Simulation summary

formula, space group, case, method, result, measured
hexagonal RbCdSb, P6_3/mmc, -, r2SCAN+rVV10, net magnetic moment μ 0.00 μ_B/atom, -
tetragonal iron distannide, I4/mcm, -, DFT-r2SCAN, density 8.45 g/cm³; atomisation energy per atom 3.60 eV/atom; density of states at the Fermi energy 0.184 per eV per atom, -
SeO2, Pm, -, r2SCAN+rVV10, density 3.70 g/cm³; energy relative to competing phases 42 meV/atom; atomisation energy per atom 3.51 eV/atom, "SeO2 (selenolite, tetragonal, P42/mbc): density = 4.161 g/cm³ (299 K, X-ray diffraction)"
cubic Sr2MnGaO6, Fm-3m, -, DFT-r2SCAN, largest atomic magnetic moment 2.38 Bohr magnetons; μ_0M_s 0.40 T; unsigned degree of spin polarisation at EF 18 %; energy of the lowest non-ferromagnetic order relative to the ferromagnetic state 38 meV per magnetic atom, -
tetragonal CsAgF2, I4/mcm, -, DFT-r2SCAN, net magnetic moment μ 0.00 μ_B/atom, -
V3O4F2, Pmn21, -, r2SCAN+U, formation energy per atom -2.71 eV/atom, -
cubic NpGa2, P4_332, -, DFT-r2SCAN, net magnetic moment μ 0.00 μ_B/atom, -
MnSiN2, Pna21, start: HSE06, spin-polarised G0W0@HSE06, HSE06+G0W0 offset of the lowest empty d level above the conduction band minimum 0.51 eV, -
orthorhombic CdCo2F6, Immm, -, r2SCAN+rVV10, net magnetic moment μ 0.00 μ_B/atom, -
tetragonal Hf3Ir5B2, P4/mbm, -, DFT-r2SCAN, cell volume per atom 14.4 A^3/atom, volume = 14.25 Å³/atom (diffraction)
orthorhombic K2Cu3FeS4, C222, -, DFT-r2SCAN, density 3.88 g/cm³; energy relative to competing phases -37 meV/atom; atomisation energy per atom 3.80 eV/atom, -
KNbV2O8, R-3, no spin, DFT-r2SCAN, shear modulus μ 21 GPa; E 46 GPa, -
Cu2NiTiO4, P2/m, -, r2SCAN+U, largest atomic magnetic moment 1.67 Bohr magnetons; μ_0M_s 0.00 T; energy of the lowest non-ferromagnetic order relative to the ferromagnetic state -4 meV per magnetic atom, -
orthorhombic Si2CN, Pnnm, -, DFT-r2SCAN, calculated lowest direct bandgap 1.84 eV, -
orthorhombic Ta2OsB2, Cmmm, -, DFT-PBE, net magnetic moment μ 0.00 μ_B/atom, -
orthorhombic RbAuSe, Cmcm, -, DFT-HSE06, calculated bandgap energy 2.69 eV, -
rhombohedral EuAl2Sb2O7, R32, -, DFT-r2SCAN, formation energy per atom -2.51 eV/atom, -
rhombohedral molybdenum trifluoride, R-3c, -, DFT-PBE, formation energy per atom -2.23 eV/atom, -
rock-salt ThC, Fm-3m, -, DFT-r2SCAN, shear modulus μ 78 GPa; E 198 GPa, -
monoclinic TeCl, C2/m, -, r2SCAN+D4, density 4.51 g/cm³; energy relative to competing phases 31 meV/atom, -
cubic GdAu4Sn, F-43m, -, DFT-r2SCAN, largest atomic magnetic moment 7.08 Bohr magnetons; μ_0M_s 0.00 T; unsigned degree of spin polarisation at EF 0.0 %; energy of the lowest non-ferromagnetic order relative to the ferromagnetic state -6 meV per magnetic atom, -
rhombohedral NdZnPO, R-3m, -, DFT-PBE, density 5.90 g/cm³; energy relative to competing phases -73 meV/atom, -
monoclinic ordered Na0.5Li1.5ZnO2, C2, -, DFT-HSE06, calculated lowest direct bandgap 3.89 eV, -
tetragonal NaCrTe, P4/nmm, -, r2SCAN+rVV10, net magnetic moment μ 0.00 μ_B/atom, -
tetragonal KZn4Sb3, P4/mmm, -, r2SCAN+rVV10, shear modulus μ 10 GPa; E 26 GPa, -
monoclinic Cs2CrS2F4, C2/m, -, r2SCAN+rVV10, formation energy per atom -2.32 eV/atom, -
rhombohedral LuAl(HF2)3F3, R3, -, DFT-HSE06, calculated lowest direct bandgap 9.96 eV, -
CaNiTc2O6, R3, -, r2SCAN+U, density 5.78 g/cm³; energy relative to competing phases 72 meV/atom, -
orthorhombic Cs2La3YCl14, Cmcm, -, "a learned potential, on a structure that the potential relaxed and DFT didn't", "MLIP-relaxed volume (no DFT relaxation) 28.83 A^3/atom; formation energy from a machine-learning potential on its own relaxed structure without DFT relaxation -2.658 eV/atom; ML-potential decomposition energy (negative if stable, structure relaxed by the potential and not by DFT) 52 meV/atom", -
tetragonal YPdCdGe2, I-4m2, -, DFT-r2SCAN, cell volume per atom 19.4 A^3/atom, -
tetragonal Sr2ThO4, I4/mmm, -, r2SCAN+rVV10, calculated lowest direct bandgap 2.97 eV, -
orthorhombic Li2Os3B2, Pbam, -, DFT-PBE, formation energy per atom -0.06 eV/atom, -